When triclinic Na4SnO4 (sodium orthostannate) (P-1, no. 2) is calculated with PBE, the volume is 15.6 A^3/atom. In the lab, it shows a volume of 15.05 Å³/atom (293 K, diffraction).

We ran HSE06 on tetragonal Cd2InNaTe4 (I-42m, no. 121) and found that its volume is 36.9 A^3/atom.

We ran r2SCAN on tetragonal B4CrNi2 (P4_2/mmc, no. 131) and found that its volume is 7.8 A^3/atom.

We ran r2SCAN on hexagonal Rb2O2 (rubidium peroxide) (P6_3/mmc, no. 194) (NSP calculation) and found that its volume is 20.6 A^3/atom.

We ran r2SCAN on tetragonal N2UYb (I4_1/amd, no. 141) and found that its volume is 14.4 A^3/atom.

We ran r2SCAN on SrCaGa3Al (P3m1) and found that its volume is 23.1 A^3/atom.

We ran r²SCAN+U on tetragonal FeVO4 (ferric vanadate) (I-4, no. 82) and found that its volume is 21.8 A^3/atom. Measurements on FeVO4 (Cmcm) find a volume of 11.86 Å³/atom (diffraction).

We ran r²SCAN+U on cubic Ac3Fe4LaO12 (Im-3, no. 204) and found that its volume is 12.5 A^3/atom.

We ran r²SCAN+rVV10 on orthorhombic Ac2MgSb4 (Pccm, no. 49) and found that its volume is 32.7 A^3/atom.

We ran r2SCAN on tetragonal AgInSiTe4 (I-4, no. 82) and found that its volume is 34.1 A^3/atom.

We ran r2SCAN on orthorhombic LiO4PRb2 (Cmc2_1, no. 36) and found that its volume is 15.6 A^3/atom. As measured, it has a volume of 15.45 Å³/atom (296 K, diffraction).

When cubic CsORb (F-43m, no. 216) is calculated with r²SCAN+rVV10, the volume is 31.6 A^3/atom.

When Ba2LaBiO6 (R-3) is calculated with r²SCAN+rVV10, the volume is 16.9 A^3/atom.

When Li3TaO4 (C2/c) is calculated with r2SCAN, the volume is 9.3 A^3/atom. In the lab, Li3TaO4 (P2/c) shows a volume of 9.40 Å³/atom (diffraction).

We ran r2SCAN on CrB-type strontium monosilicide and found that its volume is 27.7 A^3/atom. When it is measured, the volume is 27.64 Å³/atom (diffraction).

We ran PBEsol on orthorhombic CoNbSi (Pnma, no. 62) and found that its volume is 13.0 A^3/atom.